Simulation summary

Au2CdSiSe3Te [Cm]; PET-OMat-S (machine-learned potential) (remark: without LO-TO splitting); top optical phonon 372 cm-1
PdAuNiSn2 [P3m1], under biaxial strain of +0.5% in the (10-10) plane; HSE (remark: without LO-TO splitting); top optical phonon 209 cm-1
C15 TiCo2 [Fd-3m], under biaxial strain of +1% in the (110) plane; MEAM (force field) (remark: without LO-TO splitting); top optical phonon 388 cm-1
ordered PbSi1.5Ge0.5C2 [I-4m2]; MACE-MPA-0 (machine-learned potential) (remark: doubtful: it relaxed to a cell whose proportions differ from the given one's by over 8%; without LO-TO splitting); top optical phonon 639 cm-1
SrLaAg2Ga2 [P-3m1], under uniaxial strain of +2.4% in the [11-20] direction, other dimensions fixed; PET-OMAD-S (machine-learned potential) (remark: without LO-TO splitting); top optical phonon 158 cm-1
In4Ga2As3Sb3 [P3m1], +1% uniaxial strain along [1-100]; r²SCAN (remark: without LO-TO splitting); top optical phonon 245 cm-1
GeSn4C [Cm], at 3 GPa; HSE (remark: without LO-TO splitting); top optical phonon 642 cm-1
TaNbWCu [P4mm]; GGA-PBEsol (remark: without LO-TO splitting); top optical phonon 234 cm-1
Ti3CoIr2Al6 [Cmmm], at 20 GPa; HSE (remark: without LO-TO splitting); top optical phonon 437 cm-1
In5NP2As2 [R3m], at 2 GPa; r²SCAN (remark: without LO-TO splitting); top optical phonon 520 cm-1
IrNi [Pm-3m], with the lattice vectors of IrAl; vdW-DF2 (remark: without LO-TO splitting); top optical phonon 172 cm-1
LaNi3Ag2 [Cmmm]; GGA-PBEsol (remark: without LO-TO splitting); top optical phonon 283 cm-1
FeSi-type PtAl, under uniaxial strain of +3.6% in the [111] direction, other dimensions fixed; HSE (remark: without LO-TO splitting); top optical phonon 328 cm-1
Ba2NCl [R-3m]; GGA-PBEsol (remark: without LO-TO splitting); top optical phonon 360 cm-1
V6WSi [Pm-3]; HSE (remark: without LO-TO splitting); top optical phonon 318 cm-1
LaAlSeS [Pm]; PET-OMAD-S (machine-learned potential) (remark: without LO-TO splitting); top optical phonon 294 cm-1
Nb2RhNiCu2Al2 [P-4m2]; GGA-PBEsol (remark: without LO-TO splitting); top optical phonon 310 cm-1
Ti2TaMo3 [Cmmm]; r²SCAN (remark: without LO-TO splitting); top optical phonon 255 cm-1
Sr2AgSn3 [Cm]; GGA-PBEsol (remark: without LO-TO splitting); top optical phonon 136 cm-1
LaS2 [C2/m]; r²SCAN (remark: without LO-TO splitting); top optical phonon 445 cm-1
beta-PbO2, +0.75% [100] uniaxial strain; MACE-MPA-0 (machine-learned potential) (remark: without LO-TO splitting); top optical phonon 599 cm-1; vs lab value: unstrained PbO2 (P42/mnm): highest zone-centre phonon = 653 cm⁻¹ (Raman)
RbLiZnF6 [P312], with the lattice vectors of RbLiHgF6; HISS (remark: doubtful: the run may have ended in a false, metastable or unconverged electronic or spin state; without LO-TO splitting); top optical phonon 774 cm-1
Cu2CdGeS4 [I-42m]; PET-OMAD-S (machine-learned potential) (remark: without LO-TO splitting); top optical phonon 366 cm-1; vs lab value: Cu2CdGeS4 (Pmn21): highest zone-centre phonon = 388 cm⁻¹ (powder, 295 K, micro-Raman)
CdSe [P21/m], at 1.5 GPa; PET-MAD-S 1.6 (machine-learned potential) (remark: without LO-TO splitting); top optical phonon 238 cm-1
Ti3NbCN3 [P4/mmm]; SevenNet-l3i5 (machine-learned potential) (remark: without LO-TO splitting); top optical phonon 594 cm-1
Ti2RhPtZn2 [P-6m2]; GGA-PBEsol (remark: without LO-TO splitting); top optical phonon 288 cm-1
CrB-type WB, -2.4% [010] uniaxial strain; HISS (remark: without LO-TO splitting); top optical phonon 669 cm-1
YScSi [I4/mmm]; GGA-PBEsol (remark: without LO-TO splitting); top optical phonon 279 cm-1
NbPd2Al [P4/mmm], at 2 GPa; MACE-MPA-0 (machine-learned potential) (remark: without LO-TO splitting); top optical phonon 304 cm-1
Ni3Au2Bi [P-6m2]; HSE (remark: without LO-TO splitting); top optical phonon 238 cm-1
NaBiTe2 [R3m]; r²SCAN (remark: without LO-TO splitting); top optical phonon 144 cm-1
TiRu6P4 [P-6m2]; PET-OMAD-S (machine-learned potential) (remark: without LO-TO splitting); top optical phonon 487 cm-1